{"formula": "HfSSe", "case": "2D sheet, in the PtSSe lattice", "xc": "LDA", "mean distance to the nearest neighbour [Å]": 2.536, "height between the outermost atoms [Å]": 3.213, "mean distance from the Hf site to its 6 nearest neighbours [Å]": 2.566}
{"formula": "trigonal BaCd₂P₂", "sg": "P3̄m1", "case": "under 6 GPa pressure", "xc": "LDA", "calculated smallest direct gap [eV]": 1.013, "lab value": "BaCd2P2 (P-3m1) at ambient pressure: band gap 1.46 eV (powder, photoluminescence)"}
{"formula": "rhombohedral sodium hexafluoroarsenate(V)", "sg": "R3̄", "xc": "GW (G0W0 from PBE)", "calculated smallest direct gap [eV]": 9.444}
{"formula": "ideal β-cristobalite germanium(IV) oxide", "xc": "GW (G0W0 from PBE)", "calculated band gap [eV]": 5.89, "lab value": "GeO2 (rutile, P42/mnm): band gap 4.68 eV"}
{"formula": "lonsdaleite elemental silicon", "case": "+0.8% axial strain in the [0001] direction", "xc": "GFN1-xTB (tight binding)", "calculated band gap [eV]": 0.47, "lab value": "unstrained Si (4-layer polytype, P63/mmc): band gap 1.2 eV (optical transmission)"}
{"formula": "orthorhombic MgZnO₂", "sg": "Cmmm", "case": "+0.8% isotropic strain within the (001) plane", "xc": "LDA (VWN)", "calculated smallest direct gap [eV]": 1.948, "lab value": "MgZnO2 (alloy, P63mc): band gap 4.5 eV (film)"}
{"formula": "hexagonal close-packed elemental lithium", "xc": "r2SCAN", "volume [Å³/atom]": 21.1, "lab value": "volume 21.34 Å³/atom (78 K, diffraction)"}
{"formula": "trigonal Si₃CGe₂", "sg": "P3m1", "xc": "LDA", "volume [Å³/atom]": 17.1}
{"formula": "tetragonal ZrHfN₂", "sg": "P4/mmm", "xc": "MACE-MPA-0 (machine-learned potential)", "volume [Å³/atom]": 11.9}
{"formula": "cubic indium monobismuthide (InBi)", "sg": "F4̄3m", "case": "(110) biaxial strain, ε_∥ = +3%, ε_⊥ = 0", "xc": "PBEsol", "remark": "doubtful", "density of states within about 0.2 eV of the Fermi level [states/eV per atom]": 0.119, "energy relative to the unstrained cell [meV/atom]": 14.65}
{"formula": "monoclinic PbGeI₄", "sg": "C2/m", "xc": "GLLB-SC", "mean electron mass [m_e]": 0.51}
{"formula": "Sr2InPO6", "sg": "Fm-3m", "xc": "PBEsol", "volume [Å³/atom]": 11.4}
{"formula": "In2O3", "sg": "Pnma", "xc": "LDA", "volume [Å³/atom]": 11.5, "lab value": "In2O3 (R-3c): volume 12.61 Å³/atom (diffraction)"}
{"formula": "Mn4HgPb", "sg": "P-6m2", "case": "-1.2% biaxial strain in the (10-10) plane", "xc": "PBEsol", "lattice constant c [Å]": 5.394, "density [g/cm³]": 10.82, "mean distance to the nearest neighbour [Å]": 2.611, "shortest distance from Hg to its first shell of neighbours [Å]": 2.618, "longest distance from Hg to its first shell of neighbours [Å]": 2.953, "strain normal to the (10-10) plane [%]": 0.918}
{"formula": "GeSiO4", "sg": "Cmmm", "xc": "WC", "calculated band gap [eV]": 3.03}
{"formula": "monoclinic MnFeP₂S₆", "sg": "C2", "xc": "rev-vdW-DF2", "volume [Å³/atom]": 19.0}
{"formula": "orthorhombic W₂MoO₉", "sg": "Cmmm", "case": "-2.4% axial strain in the [010] direction", "xc": "PET-OMAD-S (machine-learned potential)", "volume [Å³/atom]": 14.7}
{"formula": "rhombohedral GaScO₃", "sg": "R32", "case": "in the GaAlO₃ lattice", "xc": "PBEsol0", "calculated band gap [eV]": 7.44}
{"formula": "Cu3Au-type Pt₃In", "case": "+0.8% isotropic strain within the (111) plane", "xc": "PBE", "volume [Å³/atom]": 16.8, "lab value": "unstrained Pt3In (Pm-3m): volume 15.86 Å³/atom (diffraction)"}
{"formula": "rhombohedral In₃AlO₆", "sg": "R3", "xc": "SevenNet-l3i5 (machine-learned potential)", "remark": "without LO-TO splitting", "top optical phonon [cm-1]": 614}
{"formula": "Zn2Cd2SeTe3", "sg": "R3m", "xc": "MACE-MPA-0 (machine-learned potential)", "volume [Å³/atom]": 31.5}
{"formula": "tetragonal Tl₂PBr", "sg": "P4/mmm", "case": "in the Sc₂PBr lattice", "xc": "PBEsol", "mean distance to the nearest neighbour [Å]": 2.861, "mean distance from the Tl site to its 8 nearest neighbours [Å]": 2.861}
{"formula": "orthorhombic Cr₂TaNbO₈", "sg": "Amm2", "xc": "r2SCAN", "largest spin moment on one atom [μB]": 2.870}
{"formula": "BaHg2As2", "sg": "I4/mmm", "xc": "PBE", "density of states within about 0.2 eV of the Fermi level [states/eV per atom]": 0.366}
{"formula": "tetragonal MoFe", "sg": "P4/mmm", "xc": "PBE", "net moment [μB/atom]": 0.94}
{"formula": "hexagonal Cs₃NbAl₂B₃", "sg": "P6̄2m", "xc": "PET-OMat-S (machine-learned potential)", "energy of formation [eV/atom]": 0.73}
{"formula": "SnSiO4", "sg": "Cmmm", "xc": "GW (G0W0 from PBE)", "calculated smallest direct gap [eV]": 4.145}
{"formula": "Hf3TiAl2C2", "sg": "P3m1", "case": "+0.75% biaxial strain in the (10-10) plane", "xc": "PET-MAD-S 1.6 (machine-learned potential)", "energy relative to the unstrained cell [meV/atom]": 1.676, "mean in-plane stress, positive in tension [GPa]": 2.295}
{"formula": "rhombohedral SrAg₄PSb", "sg": "R3m", "case": "-1% isotropic strain within the (0001) plane", "xc": "PBEsol", "volume [Å³/atom]": 20.6}
{"formula": "cubic SrCaZrTiO₆", "sg": "F4̄3m", "xc": "PBEsol", "calculated smallest direct gap [eV]": 2.340}
{"formula": "wurtzite MgTe", "sg": "P63mc", "case": "+3% uniaxial strain along [1-100], other dimensions held", "xc": "LDA", "mean electron mass [m_e]": 0.16}
{"formula": "orthorhombic GaAl₂AsSb₂", "sg": "Imm2", "case": "under 6 GPa pressure", "xc": "PET-OMat-S (machine-learned potential)", "remark": "without LO-TO splitting", "top optical phonon [cm-1]": 382}